DFT results

| Compound | Space group | System | expt. | Functional | Remark | Highest Γ-point phonon frequency [cm^-1] |
|---|---|---|---|---|---|---|
| AlYN2 | P3m1 | - | - | DFT (PBEsol) | without LO-TO splitting | 707 |
| full-Heusler PbPd2Lu | - | - | - | PET-OMAD-S (machine-learned potential) | without LO-TO splitting | 111 |
| GaYN2 | P3m1 | - | - | DFT (PBEsol) | without LO-TO splitting | 629 |
| B2NP | P3m1 | (0001) biaxial strain, ε = -1.5% | - | DFT (PBEsol) | without LO-TO splitting | 961 |
| Al2TaZr | P4/mmm | - | - | DFT-LDA | without LO-TO splitting | 317 |
| AlGa2NAs2 | I-4m2 | - | - | PET-OMat-S (machine-learned potential) | without LO-TO splitting | 446 |
| zinc-blende SiGe | F-43m | (001) biaxial strain, ε = -1.6% | Si0.5Ge0.5 (diamond-type random alloy, Fd-3m): highest zone-centre phonon = 490 cm⁻¹ (film, 300 K, Raman scattering) | GFN1-xTB (tight binding) | without LO-TO splitting | 344 |
| palladium silicide | Fm-3m | - | - | DFT (PBEsol) | without LO-TO splitting | 328 |
| ZnBeS2 | P-4m2 | uniaxially strained by -2.4% along [100] | - | DFT (PBEsol) | without LO-TO splitting | 578 |
| InScN2 | R3m | - | - | PET-OMat-S+D3(BJ) (machine-learned potential) | without LO-TO splitting | 582 |
| CdHgS2 | P3m1 | - | - | DFT (PBEsol) | without LO-TO splitting | 290 |
| BeCdSSe | P3m1 | - | - | DFT-LDA | without LO-TO splitting | 582 |
| zinc-blende boron nitride | - | (001) biaxial strain, ε = -1.5% | unstrained BN (zinc blende (cubic), F-43m): highest zone-centre phonon = 1056 cm⁻¹ (Raman scattering) | GFN1-xTB (tight binding) | without LO-TO splitting | 1036 |
| AlCuAg | F-43m | - | - | DFT-LDA | without LO-TO splitting | 251 |
| RhCuTi2 | P4/mmm | - | - | PET-OMat-S (machine-learned potential) | without LO-TO splitting | 276 |
| 3C-silicon carbide | - | P = 4 GPa | SiC (3C (zinc blende), F-43m) at ambient pressure: highest zone-centre phonon = 797.5 cm⁻¹ (292 K, FTIR reflectance) | DFT (PBEsol) | without LO-TO splitting | 805 |
| fluorite-type In2Au | - | - | - | PET-MAD-S 1.6 (machine-learned potential) | without LO-TO splitting | 112 |
| nickel monoboride | Cmcm | (001) biaxial strain, ε = +2% | - | PET-MAD-S 1.6 (machine-learned potential) | without LO-TO splitting | 735 |
| CaSSe4 | Cmcm | - | - | DFT (PBEsol) | without LO-TO splitting | 369 |
| AlCd2Zr | Fm-3m | - | - | SevenNet-l3i5 (machine-learned potential) | without LO-TO splitting | 168 |
| Nowotny–Juza lithium zinc arsenide | - | - | - | DFT (PBEsol) | without LO-TO splitting | 333 |
| AlBaGeH | P3m1 | - | highest zone-centre phonon = 1250 cm⁻¹ (powder, infrared and inelastic neutron scattering) | DFT (PBEsol) | without LO-TO splitting | 1244 |
| beryllium molybdate | F-43m | - | - | DFT (PBEsol) | without LO-TO splitting | 1041 |
| GaAlAs2 | P3m1 | +3.6% uniaxial strain along [0001] | - | DFT (PBEsol) | without LO-TO splitting | 346 |